Simulation summary

formula; space group; case; theory; result; lab value
Ag5In3Bi4; Pmm2; -; DFT-PBEsol; "density ρ 9.949 g/cc; average nearest-neighbour interatomic distance 2.996 Å; lattice parameter a 4.271 Å; b lattice parameter 4.278 Å; c-axis length 15.71 Å; Bi-site bond distance averaged over the first neighbor shell 3.144 Å"; -
hexagonal ordered Sn₀.₅Ge₀.₅; P6₃/mmc; -; DFT-PBE; "density ρ 6.348 g/cc; average nearest-neighbour interatomic distance 2.925 Å; lattice parameter a 4.105 Å; c-axis length 6.858 Å; shortest Sn–X distance (X any atom) 2.925 Å"; -
HfFe2; Fd-3m; spins alternating (001) planes; DFT-PBEsol; "density ρ 12.29 g/cc; average nearest-neighbour interatomic distance 2.534 Å"; -
half-Heusler yttrium palladium bismuthide; -; -; DFT-PBEsol; "density ρ 9.215 g/cc; average nearest-neighbour interatomic distance 2.871 Å; lattice parameter a 6.630 Å; mean distance between the palladium site and the 8 closest atoms 2.871 Å"; a = 6.639 Å (300 K, powder X-ray diffraction)
HfSi; P63/mmc; -; DFT-PBE; "density ρ 7.161 g/cc; average nearest-neighbour interatomic distance 2.623 Å; lattice parameter a 4.592 Å; c-axis length 5.247 Å; shortest Hf–X distance (X any atom) 2.623 Å"; HfSi (Pnma): density = 10.28 g/cm³ (X-ray)
orthorhombic Co₃PdGeSi; Pmma; -; DFT-PBE; "density ρ 8.558 g/cc; average nearest-neighbour interatomic distance 2.375 Å; lattice parameter a 4.954 Å; b lattice parameter 3.705 Å; c-axis length 8.118 Å; Co-site bond distance averaged over the first neighbor shell 2.595 Å"; -
tetragonal InMg₆LiO₈; P4/mmm; -; DFT-PBE; "density ρ 4.083 g/cc; average nearest-neighbour interatomic distance 2.090 Å; lattice parameter a 4.305 Å; c-axis length 8.681 Å; mean distance between the indium site and the 6 closest atoms 2.147 Å"; -
trigonal ordered WS₀.₇₅Te₁.₂₅; P3m1; -; rVV10; "density ρ 8.761 g/cc; average nearest-neighbour interatomic distance 2.615 Å; lattice parameter a 3.445 Å; mean distance between the tungsten site and the 6 closest atoms 2.651 Å"; -
hexagonal GaIn₂BTe₆; P6̄m2; -; DFT-PBEsol; "density ρ 6.110 g/cc; average nearest-neighbour interatomic distance 2.661 Å; lattice parameter a 4.424 Å; c-axis length 17.25 Å; mean distance between the boron site and the 5 closest atoms 2.476 Å"; -
cubic potassium hexabromoselenate; Fm3̄m; +1% [110] uniaxial strain; DFT (LDA); "density ρ 4.096 g/cc; average nearest-neighbour interatomic distance 2.773 Å; minimum distance from Se to its nearest neighbors 2.544 Å; longest Se–neighbour distance in the first coordination sphere 2.547 Å; mean ε_trans -0.304 %"; -
α-germanium nitride; -; -; DFT-PBEsol; "density ρ 5.223 g/cc; average nearest-neighbour interatomic distance 1.834 Å; lattice parameter a 8.224 Å; c-axis length 5.946 Å; mean distance between the germanium site and the 4 closest atoms 1.841 Å"; density = 5.25 g/cm³ (α), a = 8.196, c = 5.93 Å (α)
rhombohedral ordered AuGa₀.₂₅Al₁.₇₅; R3m; -; DFT-PBEsol; "density ρ 8.028 g/cc; average nearest-neighbour interatomic distance 2.596 Å; lattice parameter a 4.248 Å; c-axis length 41.56 Å; mean distance between the gold site and the 8 closest atoms 2.600 Å"; -